Experimentally, bulk Cd5SeTe4 (alloy, F-43m) has a band gap of 1.43 eV (photoluminescence). HSE06 gives a (010) slab of Cd5SeTe4 (Imm2) (11.3 Å thick layer) a calculated smallest direct gap of 1.926 eV. WC gives a (10-10) slab of Co3Ni3W2 (R32) (5.8 Å thick layer) (remark: doubtful) a work function of 4.33 eV. PBEsol predicts that the point defect Ga(B) (site 5 of 5) in B7Mg (Imma) (site fraction 1/56) (remark: doubtful: it relaxed to a cell whose proportions differ from the given one's by over 8%) has a substitution energy of 2.89 eV. r²SCAN gives the point defect P(S) in CoS2Te (R-3m) (x_P = 12.5%) a lattice constant a of 3.415 Å, a lattice constant c of 22.81 Å, a mean distance from the doped site to its 3 nearest neighbours of 2.228 Å and a change in volume per atom of 0.154 %. vdW-DF3-opt2 predicts that a (110) slab of RhSnTe (P21/c) (8.8 Å thick layer) (remark: doubtful: it includes the strain energy of another functional's geometry) has a surface energy of 1.24 J/m2. vdW-DF-C09 predicts that a (001) slab of Cu4Hf2Ni3 (C2/m) (6.0 Å thick layer) has a density of states within about 0.2 eV of the Fermi level of 0.767 states/eV per atom. r²SCAN predicts that AsBi2Ca4O12P (Cm) has a mean distance from P to its 4 nearest neighbours of 1.548 Å. PBEsol+SOC predicts that CsMoO3 (P21/m) has a net moment of 0.20 μB/atom. Measurements on Al2O3 (C2/m) find a band gap of 7.4 eV (θ). mBJ predicts that θ-Al2O3 (C2/m) has a calculated band gap of 6.61 eV. PBEsol predicts that the point defect Co(Ir) in Ca3Ge4Ir2 (C2/m) (site fraction 1/8) has a lattice constant a of 10.87 Å, a lattice constant b of 4.282 Å, a lattice constant c of 8.106 Å, a mean distance from the doped site to its 4 nearest neighbours of 2.342 Å and a change in volume per atom of -0.716 %. r²SCAN+rVV10 predicts that La2RuIrP2O2 (P-4m2) has a density of states within about 0.4 eV of the Fermi level of 0.161 states/eV per atom. HSE06 predicts that the neutral point defect V(Y) in B2CoN2NiY2 (P-4m2) (32-atom host supercell, chemical potentials taken from the elemental phases) (remark: doubtful: it includes the strain energy of another functional's geometry) has a defect formation energy of 4.49 eV. PBEsol predicts that a (110) slab of Pd2Si (Fm-3m) (12.0 Å thick layer) has a density of states within about 0.2 eV of the Fermi level of 0.338 states/eV per atom. MACE-MPA-0 (machine-learned potential) gives BaBi4Mg2Sr (I4mm) (remark: without LO-TO splitting) a top optical phonon of 237 cm-1. HSE06 gives a (11-20) slab of BaPtSiSr (R3m) (10.7 Å thick layer) a work function of 2.58 eV. vdW-DF2 gives a (110) slab of InLa2Zn (P4/mmm) (5.3 Å thick layer) (remark: doubtful: the cells may differ in a second way, such as a distortion that only some of them made, so their differences needn't come from the stated change) a density of states within about 0.2 eV of the Fermi level of 1.302 states/eV per atom. HSE03 predicts that a (001) slab of Ca2S4Si (Fddd) (11.2 Å thick layer) has an ionization energy of 6.61 eV. PBEsol predicts that Y6PbGe3Si4 (P1) has a volume of 21.4 Å³/atom. PBEsol predicts that FrGaP (Immm) (remark: without LO-TO splitting) has a top optical phonon of 339 cm-1. optB88-vdW gives the neutral point defect V(P) in B1 PSc (32-atom simulation cell, P-rich chemical potentials) (remark: doubtful: it includes the strain energy of another functional's geometry) a defect formation energy of 3.22 eV. r²SCAN+SOC gives Nb substituting for Ti in TiTa5Al2C4 (P3m1) (1 in 4) (remark: doubtful: it includes the strain energy of another functional's geometry) a substitution energy of 0.49 eV. MACE-MPA-0 (machine-learned potential) predicts that CsLi3TaNb3S12 (R-3) has a volume of 20.6 Å³/atom. Experimentally, O3Y2 (Ia-3) has a volume of 14.89 Å³/atom (diffraction). PET-MAD-S 1.6 (machine-learned potential) predicts that O3Y2 (C2/m) has a volume of 13.6 Å³/atom. PET-OMat-S (machine-learned potential) predicts that the point defect W(V) in GeSiTi2V2 (P4mm) (site fraction 1/8) has a substitution energy of 0.54 eV. rVV10 gives a neutral Na interstitial in NaAgCl6 (P-1) (32-atom cell) (remark: doubtful) a net spin moment of the cell of 1 μB. BEEF-vdW predicts that Ti6TaIn5 (Cmmm) has a density of states within about 0.4 eV of the Fermi level of 0.970 states/eV per atom. r²SCAN predicts that Ti8C2N3 (C2/m) has a volume of 11.8 Å³/atom. LDA predicts that the point defect Hf(Ga) in beta-GaS (site fraction 1/16) (remark: doubtful) has a net spin moment of the cell of 0.000 μB and a largest spin moment on one atom of 0.000 μB. HSE12s predicts that the (010) surface of In2B2PAs3 (Cm) (3.7 Å film) has a calculated band gap of 1.85 eV. r²SCAN gives Ag4Al3 (I4/mmm) a volume of 16.5 Å³/atom. PET-OMAD-S (machine-learned potential) predicts that CdPb2SnTe4 (P4mm) (remark: without LO-TO splitting) has a top optical phonon of 114 cm-1. r²SCAN gives a neutral Al vacancy (next to 6 Al and 6 Cu) in η2-AlCu (C2/m) (30-atom cell, Al-rich) a defect formation energy of 1.17 eV.